Computed values

* GaBaGe (10-12) surface (#194): r2SCAN+rVV10 work function 3.2 eV
* C15 Pt2Na: DFT (r2SCAN) formation energy -0.4 eV/atom
* Tl2BiCu3Se4 (P21/m), element: Cu, temperature: 600, vacancies: 0: PET-MAD, by classical dynamics log10 of Cu's tracer diffusion coefficient (or its upper limit) at 600 K in the perfect crystal, in dynamics under a universal potential -5.02 cm²/s, log10 of Cu's ionic conductivity (or its upper limit) at 600 K in the perfect crystal, in dynamics under a universal potential -0.17 S/cm, activation energy of Cu's diffusion in the perfect crystal, in dynamics under a universal potential 0.12 eV
* RhOF (#31): DFT (r2SCAN) bulk modulus 158 GPa
* Cu3Zr4Ge8 (#111): DFT (r2SCAN) formation energy -0.5 eV/atom
* SnS, doped with 10^18.8 cm⁻³ Na and 10^18.8 cm⁻³ Cl, grown at 375 °C with anion share 1: VASP (PBEsol with hybrid band edges) log10 of the holes per cm³ 18.74, acceptor level 0.00140 eV, log10 of the solubility per cm³ 15.97, supersaturation 0.175 eV
* TiBaO3 (#38): r2SCAN+rVV10 formation energy -3.5 eV/atom; vs experiment: TiBaO3 (P4mm): formation enthalpy = -1660 kJ/mol, or -3.441 eV/atom (298 K, Barin's thermochemical tables)
* model 682703 of the silicon (001) surface with an extra 1 C, 2 Si and 2 H: DFT (r2SCAN) energy from the start -3.76 eV
* WS2 containing 10^20.7 Nb atoms/cm³, grown at 1100 °C and anion richness 0.8 (0 = anion-poor, 1 = anion-rich): VASP (PBEsol) (remark: an upper limit) log10 of the compensating charge per cm³ 12
* BaNaSb (#129): DFT (r2SCAN) density 4.39 g/cm³, energy above competing phases 21 meV/atom, cohesive energy 2.94 eV/atom
* BaNH (#62): DFT (r2SCAN) net magnetic moment 0.0 μB/atom
* AuBa3H5 (#63): DFT (r2SCAN) density 5.42 g/cm³, cohesive energy 2.96 eV/atom
* Tl2AlTeI3 (P-1): hybrid DFT (HSE06) computed band gap 2.3 eV
* AlPt2Li (111) surface (#225): DFT (r2SCAN) work function 3.5 eV
* Pd2BaGe2 (001) surface (#139): DFT (r2SCAN) work function 1.4 eV
* PtK (010) surface (#63): DFT-PBE work function 2.0 eV
* BaHo2NiO5 (P4/mbm): DFT (r2SCAN) bulk modulus 162 GPa
* Ni3Sr3Li2P2 (#166): DFT (r2SCAN) (remark: the magnetic order is undecided) net magnetic moment 0.1 μB/atom
* marcasite-type RuSb2 (Pnnm): hybrid DFT (HSE06) computed least direct gap 0.91 eV; vs experiment: smallest direct gap = 0.79 eV (orthorhombic marcasite-type, single crystal, along c, infrared reflectivity)
* NaOH (#62): DFT (r2SCAN) formation energy -1.4 eV/atom; vs experiment: NaOH (Cmcm): formation enthalpy = -1.471 eV/atom (298 K)
* HgLu2S4 (001) surface (#2), alternative slab cut: r2SCAN+rVV10 surface energy 1.9 J/m2
* LiSr3SbO6 (R-3c): DFT (r2SCAN) formation energy -2.6 eV/atom
* BiCa2F (#14): r2SCAN+rVV10 density 4.93 g/cm³, cohesive energy 4.23 eV/atom
* La4O4ICl3 (#99): hybrid DFT (HSE06) computed least direct gap 4.82 eV
* SnGa2Pd2Mg (#160): DFT (r2SCAN) density 7.15 g/cm³, cohesive energy 3.59 eV/atom, states at Fermi level 0.371 per eV per atom
* Ir4Ca3Ge4 (100) surface (#217): r2SCAN+rVV10 surface energy 1.7 J/m2
* GaSe containing 10^16 Zn atoms/cm³, grown at 450 °C and anion richness 0.9 (0 = anion-poor, 1 = anion-rich): HSE06 with PBEsol spin-orbit shift acceptor level 0.270 eV
* La2Tl (I4/mmm): DFT-PBE density 7.62 g/cm³, energy above competing phases 52 meV/atom, cohesive energy 3.75 eV/atom, states at Fermi level 1.41 per eV per atom
* ThCr2Si2-type Ni2LaAs2 (001) surface, nonmagnetic calculation: DFT (r2SCAN) work function 2.1 eV
* Ga2ZnCuCo (#156): DFT (r2SCAN) volume 14 Å³/atom
* Ba2BiInO6 (C2/m): DFT (r2SCAN) volume 15 Å³/atom
* MnMg2SbO6 (#1): r2SCAN+U computed band gap 1.5 eV